With LDA, we obtain for GaRh3Mg3 [I4mm, No. 107] a volume per atom of 14.7 Å3/atom.

With r²SCAN, we obtain for the (001) surface of BaV2O6 [C222] a valence band maximum below the vacuum level of 5.56 eV.

Calculations on Ir4SrGe5As [I222, No. 23] (no spin) with r²SCAN yield a B0 of 151 GPa.

With an optimally tuned hybrid with spin-orbit coupling, we obtain for SnGa4O8 [C2/m, No. 12] a theoretical band gap of 5.03 eV.

With r²SCAN, we obtain for the (001) surface of Ti2Pd9Bi [P4/mmm] a surface energy of 1.03 J/m2.

With HSE06, we obtain for Bi3InS6 [R3m] a theoretical band gap of 1.46 eV.

Calculations on V_C^{0} in Al4Ti2C5 [R-3m, No. 166] (C-rich) with r²SCAN yield a defect formation enthalpy ΔHf of -0.06 eV.

Calculations on Os_Ta in TaBa3As3O [Pnma, No. 62] with the study of a defect (r2SCAN+rVV10, along one configuration coordinate) yield a full width at half maximum of the defect emission at 300 K of 0.29 eV and a Huang-Rhys factor of the defect of 9.0.

Calculations on the (111) surface of Ca5Ga2N4 [Cmce] with r²SCAN yield a work function of 2.37 eV.

Calculations on Ga2Ag4Sr [I4/mmm, No. 139] with r2SCAN+rVV10 yield a shear modulus of 22 GPa and an elastic modulus of 61 GPa.

With the study of a defect (r2SCAN, against HSE06's band edges), we obtain for H_i in ordered BeSiAs0.5P1.5 [C2, No. 5] a ΔEf of the defect at midgap under optimal growth conditions for its formation of 1.81 eV.

Calculations on Sr3Cs2Cl8 [C2/m, No. 12] with r2SCAN+rVV10 yield a B0 of 15 GPa.

With HSE06, we obtain for LiLa2TaO6 [P21/c] a theoretical band gap of 5.64 eV.

With r²SCAN, we obtain for SnIn3O6 [R-3, No. 148] a volume per atom of 13.5 Å3/atom.

With HSE06, we obtain for V7ScSr32N32 [P1, No. 1] a theoretical band gap of 0.73 eV.

Calculations on RuBi3O7 [C2221, No. 20] with r²SCAN yield a volume per atom of 14.2 Å3/atom.

Calculations on AlGa2Hf2 [Fdd2, No. 43] with r2SCAN, with faces that a learned potential relaxed and DFT didn't yield an energy of formation of a 5 nm nanocrystal based on surface slabs optimised with an ML potential instead of DFT of -0.300 eV atom⁻¹.

Calculations on GaCuTeS [I212121, No. 24] with HSE06 yield a theoretical band gap of 1.32 eV.

With r²SCAN, we obtain for Ti6Ir7Al16 [Fm-3m] an average energy of a set of vacancies of 1.75 eV.

With r2SCAN+rVV10, with faces that a learned potential relaxed and DFT didn't, we obtain for Mg3WN4 [Pmn21] an energy of formation of a 5 nm nanocrystal based on surface slabs optimised with an ML potential instead of DFT of -0.935 eV atom⁻¹.

With r2SCAN+rVV10, we obtain for Bi4ThY3 [Cmmm, No. 65] a magnetization M of 0.00 μ_B/atom.

With HSE06, we obtain for Ba2GeN [Pnma, No. 62] a theoretical band gap of 0.00 eV.

Calculations on Hf2Ir3Si4 [Cmce] with r²SCAN yield an E_f of -0.91 eV atom⁻¹.

Calculations on SnBa [Cmcm, No. 63] with r²SCAN yield a magnetization M of 0.00 μ_B/atom.

With r²SCAN, we obtain for Ca4LaO(BO3)3 [Cm] a static k value of 11.5. When it is measured, the static permittivity is 9.87 (along a, free permittivity ε11).

Calculations on wurtzite-stannite Cu2ZnGeS4 [Pmn21] with HSE06 yield a theoretical smallest direct gap of 1.83 eV, a theoretical band gap with SOC of 1.83 eV, a volumetric mass density of 4.31 g/cm3 and a decomposition energy (negative if stable) of -14 meV atom⁻¹. In experiments on it, the smallest direct gap is 2.38 eV (300 K, electrolyte electroreflectance), the band gap is 2.0 eV (orthorhombic) and the density is 4.37 g/cm³ (orthorhombic wurtz-stannite, observed).

Calculations on TiSmGe [P4/nmm, No. 129] with r²SCAN (remark: 4f moments left out) yield a maximum on-site magnetic moment of 0.74 μ_B, a net magnetization of 0.26 T, an absolute spin polarisation at the Fermi level of 9 % and an energetic preference for ferromagnetism over the lowest-lying alternative ordering of 7 meV per magnetic atom.

With HSE06, we obtain for ZnGeTeO6 [P321, No. 150] a volume per atom of 10.5 Å3/atom.

With r²SCAN, we obtain for CaCdO2 [Pnma] an E_f of -2.19 eV atom⁻¹.

With the study of adsorption in HSE06+D4 (starting from r2SCAN's structures), we obtain for an AlY3O6(100) slab [Cmc21, No. 36] a F adsorption energy (HSE06+D4) of -0.386 eV.

With r²SCAN, we obtain for Pd2GdO4 [I41/a, No. 88] (remark: the magnetic order is undecided) a maximum on-site magnetic moment of 6.88 μ_B, a net magnetization of 0.00 T, an absolute spin polarisation at the Fermi level of 0.00 % and an energetic preference for ferromagnetism over the lowest-lying alternative ordering of -1 meV per magnetic atom.

Calculations on Mo4Sm2RaO16 [C2/c, No. 15] with HSE06 (remark: 4f levels left out) yield a theoretical band gap of 5.05 eV.